Calculated properties

r²SCAN run on KCa4(BO3)3 (Amm2, orthorhombic) finished: atomic volume = 11.9 Å³/atom; vs measured: KCa4(BO3)3 (Ama2): volume = 11.74 Å³/atom (295 K, diffraction)
r2SCAN+rVV10 run on lithium sulfide (P4_2/mnm, tetragonal) finished: atomic volume = 17.9 Å³/atom; vs measured: Li2S (Fm-3m): volume = 15.62 Å³/atom (diffraction)
r2SCAN+rVV10 run on MoO3·H2O (P1, triclinic) finished: atomic volume = 10.9 Å³/atom
PBE run on MgZr2Re (Fm-3m, cubic) finished: atomic volume = 19.4 Å³/atom
HSE06 run on Ba2GaGeN (P2_1/m, monoclinic) finished: atomic volume = 27.0 Å³/atom; vs measured: volume = 26.90 Å³/atom (diffraction)
r²SCAN run on Pd4PtInSi (P4/mmm, tetragonal) finished: atomic volume = 15.7 Å³/atom
r²SCAN run on LiMgPt2 (Fm-3m, cubic) finished: atomic volume = 14.1 Å³/atom
r²SCAN run on ZrTc (Pm-3m, cubic) finished: atomic volume = 17.6 Å³/atom